HInO2 [Pmn21], (100) surface, 4.9 Å film
functional: PBE0@PBE
conduction band minimum below the vacuum level: 3.8 eV

rhombohedral Cl2 La1 N2 Nb1 [R3m, rhombohedral]
functional: optB88-vdW
remark: doubtful
directionally averaged hole effective mass (harmonic mean): 2.886 m0

tetragonal Ge4 Mo3 Si4 W1 [P4mm, tetragonal], neutral silicon vacancy (next to 4 Ge, 5 Mo and 1 Si), 24-atom cell
functional: r²SCAN
average outward breathing displacement of the defect's nearest neighbours: -0.013 Å
maximum change in position of a host atom: 0.150 Å

monoclinic Al3 As1 P1 Sb1 [Cm, monoclinic], (010) surface plane, 4.1 Å film
functional: r²SCAN
remark: doubtful: it includes the strain energy of another functional's geometry
specific surface energy: 0.6 J/m2

cubic K1 P4 Sc3 V1 [P$\bar{4}$3m, cubic]
functional: LDA
remark: doubtful
mean density of states in a window of roughly ±0.4 eV centred on E$_F$: 0.936 states/eV per atom

cubic Co2 Zr1 [Fd$\bar{3}$m, cubic], scandium incorporated on the zirconium sublattice, 1 in 8
functional: LDA
unit-cell edge length a: 6.732 Å
average distance from the impurity site to the 16 nearest atoms: 2.816 Å
volume change per atom: -0.387 %

In4Ga4S3Se5 [Pm]
functional: PBE+D3(BJ)
formation energy from the elements: -0.5 eV/atom

monoclinic C1 Hf6 N5 [P2/m, monoclinic]
functional: GGA-PBEsol
unit-cell edge length a: 5.532 Å
cell parameter along the b axis: 3.190 Å
c lattice constant: 7.802 Å
β (conventional cell): 90.02 deg

zincblende Si$_{0.5}$Sn$_{0.5}$
functional: GFN1-xTB (tight binding)
Voigt–Reuss–Hill shear modulus: 23.90 GPa
Hill-averaged Young's modulus: 63.75 GPa
elastic modulus C$_{11}$: 85.69 GPa
elastic modulus C$_{12}$: 52.89 GPa
elastic modulus C$_{44}$: 30.77 GPa
isotropic Poisson ratio (VRH): 0.334

monoclinic Al1 As4 Ga3 In2 Sb2 [C2, monoclinic]
functional: r²SCAN
directionally averaged hole effective mass (harmonic mean): 0.068 m0
excess enthalpy over a mechanical mixture of Imm2 InAl$_2$SbAs$_2$ and Imm2 InGa$_2$SbAs$_2$: 7.972 meV/atom

cubic I1 K1 [Fm$\bar{3}$m, cubic]
functional: PBE+D3(BJ)
cell volume per atom: 43 Å3/atom
measured: volume = 43.78 Å³/atom (diffraction)

Li2O [Fm-3m], (110) surface, 14.7 Å film
functional: GGA-PBE
specific surface energy: 0.9 J/m2

stishovite (SiO$_2$), (001) surface plane, 6.7 Å film
functional: r2SCAN+D4
remark: doubtful: it includes the strain energy of another functional's geometry
specific surface energy: 3.4 J/m2
measured: SiO2 (amorphous): mean surface energy = 0.26 J/m² (296 K, total surface energy (enthalpy), heat of solution)

rocksalt ZnO [Fm$\bar{3}$m, cubic], (001) surface plane, 6.4 Å film
functional: HSE06@PBE
calculated VBM–CBM gap: 2.5 eV
measured: bulk ZnO (phase not stated): band gap = 3.37 eV (direct, bulk, approximate)

monoclinic La1 O3 Y1 [P2$_1$/m, monoclinic], (010) surface plane, 7.5 Å film
functional: MACE-MPA-0 (machine-learned potential)
specific surface energy: 1.1 J/m2

triclinic Cd2 Mg1 O6 Zn3 [P1, triclinic]
functional: GGA-PBEsol
conduction-band effective mass: 0.12 m0

cristobalite-type GeO$_2$ [P4$_1$2$_1$2, tetragonal], (001) surface plane, 18.0 Å film
functional: GGA-PBEsol
calculated VBM–CBM gap: 2.1 eV
measured: bulk GeO2 (rutile, P42/mnm): band gap = 4.68 eV (10 K, optical absorption)

orthorhombic ordered Hf$_{0.5}$Ti$_{0.5}$Si$_2$ [Amm2, orthorhombic], neutral titanium on the hafnium site, 30-atom cell, from the pure elements
functional: MACE-MPA-0 (machine-learned potential)
defect formation enthalpy ΔH$_f$: 0.2 eV

Mg2Pr [I41/amd]
functional: r²SCAN
mean density of states in a window of roughly ±0.4 eV centred on E$_F$: 1.670 states/eV per atom
spin polarisation in the vicinity of the Fermi level: 55.53 %
maximum atom-resolved spin moment: 2.235 μB
measured: Mg2Pr (Fd-3m): ordered moment = 2 μB (for Pr, neutron powder diffraction)

Mn1 Ni3, thin (111)-oriented layer, about 8 Å thick, with Pd for the outermost Ni
functional: WC
electron work function: 5.2 eV

tetragonal PbTiO$_3$ [P4mm, tetragonal], neutral interstitial lithium atom, 30-atom cell
functional: HSE
calculated largest gap near E$_F$: 2.595 eV
calculated energy separation between the highest filled and lowest empty states: 0.000 eV

CuGaS2 [Pmn21]
functional: LDA
mean density of states in a window of roughly ±0.4 eV centred on E$_F$: 0.042 states/eV per atom

trigonal F6 Hf1 Li2 [P$\bar{3}$1m, trigonal], (10$\bar{1}$0) surface plane, 4.3 Å film
functional: r²SCAN
ionization potential: 9.1 eV

rhombohedral Al2 C1 Te1 [R3m, rhombohedral], (11$\bar{2}$0) surface plane, 5.4 Å film
functional: HSE
remark: doubtful: the step to a band edge, which was taken from another method's bands, may not hold here
ionization potential: 4.8 eV

GaN [Cmc21], Eu substituting for Ga, under -1.2% of biaxial strain in the (11-20) plane, 25% Eu
functional: GGA-PBEsol
calculated energy separation between the highest filled and lowest empty states: 0.000 eV

monoclinic Al6 Ni1 Pt3 Ru2 [Cm, monoclinic]
functional: PET-OMat-S (machine-learned potential)
shear sound speed (polycrystalline): 2.598 km/s
Debye temperature from elastic constants: 361.8 K

orthorhombic C3 Ta2 V1 [Immm, orthorhombic], (010) surface plane, 10.9 Å film
functional: GGA-PBEsol
specific surface energy: 1.7 J/m2

Fe1 Mn1, thin (101)-oriented layer, about 8 Å thick ({111} on the underlying cubic axes)
functional: GGA-PBE
remark: doubtful
mean density of states in a window of roughly ±0.2 eV centred on E$_F$: 1.369 states/eV per atom

monoclinic C2 Mn1 Nb4 S4 [P2/m, monoclinic], bromine incorporated on the sulfur sublattice (4-fold site), 12.5% Br
functional: GGA-PBEsol
mean density of states in a window of roughly ±0.4 eV centred on E$_F$: 0.396 states/eV per atom
spin polarisation in the vicinity of the Fermi level: -3.62 %
total magnetization of the cell: 8.075 μB
maximum atom-resolved spin moment: 3.671 μB

monoclinic Mo2 S8 V1 W1 [Cm, monoclinic], neutral molybdenum vacancy (site 1 of 2), 24-atom cell
functional: PBE+D3(BJ)
mean density of states in a window of roughly ±0.4 eV centred on E$_F$: 0.302 states/eV per atom

zincblende MgS
functional: GGA-PBE
unit-cell edge length a: 5.692 Å
D$_{calc}$: 2.030 g/cm3
mean distance to the closest neighbouring atom: 2.465 Å
mean nearest-neighbour (NN) distance of magnesium for a coordination number of 4: 2.465 Å
measured: a = 5.62 Å (zincblende); MgS (Fm-3m): density = 2.7 g/cm³

orthorhombic Hf1 Mo1 N2 [Pnnm, orthorhombic], (100) surface plane, 10.1 Å film
functional: LDA
remark: doubtful: it includes the strain energy of another functional's geometry
specific surface energy: 2.6 J/m2